We ran r2SCAN on monoclinic HfCoNiSi2 in C2/m, no. 12 and found that its a-axis lattice constant is 10.33 angstrom, its unit cell dimension b is 3.699 angstrom, its lattice parameter c is 7.398 angstrom, its crystal density is 8.864 g/cm^3, its avg. NN distance rNN is 2.350 angstrom and its ∠(a, c) of the conventional cell is 110.9 °.

Experimentally, YMnSi (P4/nmm) has a = 3.97, c = 7.15 Å (powder). We ran PBEsol on tetragonal YMnSi in P4/nmm, no. 129 and found that its a-axis lattice constant is 3.881 angstrom, its lattice parameter c is 7.066 angstrom, its crystal density is 5.366 g/cm^3, its avg. NN distance rNN is 2.567 angstrom and its minimum atomic pair distance r_min is 2.404 angstrom.

When substitutional sulfur on the selenium site (S_Se) in zinc-blende CdSe (1/16 substitution) is calculated with PBEsol, the a-axis lattice constant is 6.074 angstrom, the average distance from the dopant site to its 4 nearest neighbors is 2.542 angstrom and the volumetric strain based on volume per atom is -0.806 %.

When rhombohedral LaYAl2O6 in R32, no. 155 is calculated with PBE, the a-axis lattice constant is 5.370 angstrom and the lattice parameter c is 13.02 angstrom.

When BaSnS2 (P21/c) is measured, a = 6.092, b = 12.162, c = 6.246 Å (monoclinic, P21/c setting, powder XRD, on the paper's own axes) and the density is 4.6298 g/cm³ (monoclinic, X-ray density). When monoclinic BaSnS2 in P21/c, no. 14 is calculated with r2SCAN, the a-axis lattice constant is 6.142 angstrom, the unit cell dimension b is 12.30 angstrom, the lattice parameter c is 6.303 angstrom, the crystal density is 4.495 g/cm^3, the avg. NN distance rNN is 2.707 angstrom and the ∠(a, c) of the conventional cell is 96.49 °.

We ran PBE on Cu2FeSnS4 in Fmm2 and found that its a-axis lattice constant is 7.734 angstrom, its unit cell dimension b is 7.736 angstrom and its lattice parameter c is 10.73 angstrom.

When NbMo2 in P-3m1 is calculated with r2SCAN, the a-axis lattice constant is 4.503 angstrom, the lattice parameter c is 2.790 angstrom, the crystal density is 9.652 g/cm^3, the avg. NN distance rNN is 2.756 angstrom and the minimum atomic pair distance r_min is 2.750 angstrom.

We ran r2SCAN on trigonal ordered Mg0.5Cd0.5S in P3m1, no. 156 and found that its a-axis lattice constant is 4.091 angstrom and its lattice parameter c is 6.627 angstrom.

We ran rev-vdW-DF2 on hexagonal SiC in P-6m2, no. 187 and found that its a-axis lattice constant is 3.097 angstrom and its lattice parameter c is 6.643 angstrom.

In the lab, YMnO3 (Pnma) shows a = 5.857 Å (orthorhombic distorted perovskite, ceramic, 300 K, Pnma setting, powder X-ray diffraction, on the paper's own axes). In the lab, YMnO3 (hexagonal, P63cm) shows a density of 5.14 g/cm³ (single crystal). We ran PBEsol on orthorhombic YMnO3 in Pnma, no. 62 and found that its a-axis lattice constant is 5.576 angstrom, its unit cell dimension b is 7.536 angstrom, its lattice parameter c is 5.223 angstrom, its crystal density is 5.807 g/cm^3, its avg. NN distance rNN is 2.022 angstrom and its minimum atomic pair distance r_min is 1.967 angstrom.

Measurements on BNbO4 (I41/amd) find a = 6.214, c = 5.476 Å (diffraction) and a density of 5.27 g/cm³ (zircon type, X-ray density). When zircon-type BNbO4 is calculated with PBEsol, the a-axis lattice constant is 6.220 angstrom, the lattice parameter c is 5.477 angstrom, the crystal density is 5.257 g/cm^3, the avg. NN distance rNN is 1.565 angstrom and the minimum atomic pair distance r_min is 1.470 angstrom.

When tetragonal HfZrZn in I4mm, no. 107 is calculated with PBEsol, the a-axis lattice constant is 3.223 angstrom, the lattice parameter c is 11.19 angstrom, the crystal density is 9.577 g/cm^3, the avg. NN distance rNN is 2.872 angstrom and the minimum atomic pair distance r_min is 2.858 angstrom.

When substitutional lead on the gallium site (Pb_Ga) (next to 1 Ga and 3 Te) in trigonal InGa3Te2Se2 in P3m1, no. 156 (1/12 substitution) is calculated with PBE+D3(BJ), the a-axis lattice constant is 4.023 angstrom, the lattice parameter c is 16.41 angstrom, the average distance from the dopant site to its 4 nearest neighbors is 2.879 angstrom and the volumetric strain based on volume per atom is 2.338 %.

When trigonal VSi3C4 in P3m1, no. 156 is calculated with PBEsol, the a-axis lattice constant is 3.093 angstrom and the lattice parameter c is 10.28 angstrom.

When substitutional vanadium on the tungsten site in 2H-WSe2 (doped with 25% vanadium and biaxially strained by -0.5% in the (0001) plane) is calculated with PBE+D3(BJ), the a-axis lattice constant is 3.264 angstrom, the lattice parameter c is 12.68 angstrom, the average distance from the dopant site to its 6 nearest neighbors is 2.469 angstrom and the volumetric strain based on volume per atom is -1.050 %.

In the lab, Au2PbP2 (Cmcm) shows a = 3.236, b = 11.371, c = 11.218 Å (diffraction, on the paper's own axes). When orthorhombic Au2PbP2 in Cmcm, no. 63 is calculated with PBEsol, the a-axis lattice constant is 3.232 angstrom, the unit cell dimension b is 11.38 angstrom and the lattice parameter c is 11.21 angstrom.

We ran PBE on rhombohedral Al2NP in R3m, no. 160 and found that its a-axis lattice constant is 3.480 angstrom and its lattice parameter c is 17.48 angstrom.

We ran PBEsol on orthorhombic Zr4CN in Cmmm, no. 65 and found that its a-axis lattice constant is 7.637 angstrom, its unit cell dimension b is 7.661 angstrom, its lattice parameter c is 3.323 angstrom, its crystal density is 6.678 g/cm^3, its avg. NN distance rNN is 2.266 angstrom and its minimum atomic pair distance r_min is 2.261 angstrom.

When rhombohedral ordered Li3Sb0.5As0.5 in R-3m, no. 166 is calculated with PBEsol, the a-axis lattice constant is 4.474 angstrom and the lattice parameter c is 21.89 angstrom.

When Mn substituting for Zn (site 3 of 3) in MgZnO2 in P3m1 (11.1% Mn) is calculated with PBEsol, the a-axis lattice constant is 3.268 angstrom, the lattice parameter c is 15.43 angstrom, the average distance from the dopant site to its 4 nearest neighbors is 2.029 angstrom and the volumetric strain based on volume per atom is 0.515 %.

In experiments on LiGe2N3 (Cmc21), a = 9.552, b = 5.523, c = 5.039 Å (powder, time-of-flight neutron diffraction, on the paper's own axes). We ran r2SCAN on orthorhombic LiGe2N3 in Cmc21, no. 36 and found that its a-axis lattice constant is 9.541 angstrom, its unit cell dimension b is 5.514 angstrom, its lattice parameter c is 5.046 angstrom, its crystal density is 4.860 g/cm^3, its avg. NN distance rNN is 1.862 angstrom and its minimum atomic pair distance r_min is 1.795 angstrom.

We ran PBE on orthorhombic Mg2Cd in Cmcm, no. 63 and found that its a-axis lattice constant is 3.248 angstrom, its unit cell dimension b is 16.08 angstrom and its lattice parameter c is 5.015 angstrom.

When Sb substituting for Ti (site 2 of 2) in HfZrTi2O8 in Pm (1 in 4) is calculated with PBEsol, the a-axis lattice constant is 6.079 angstrom, the unit cell dimension b is 3.878 angstrom, the lattice parameter c is 9.551 angstrom, the average distance from the dopant site to its 5 nearest neighbors is 2.056 angstrom and the volumetric strain based on volume per atom is 0.867 %.

Measurements on CoPt (P4/mmm) find a = 2.691, c = 3.684 Å (diffraction). Measurements on CoPt (phase not stated) find a density of 15.7 g/cm³ (X-ray density). When fct CoPt is calculated with PBE, the a-axis lattice constant is 2.693 angstrom, the lattice parameter c is 3.730 angstrom, the crystal density is 15.59 g/cm^3, the avg. NN distance rNN is 2.666 angstrom and the minimum atomic pair distance r_min is 2.666 angstrom.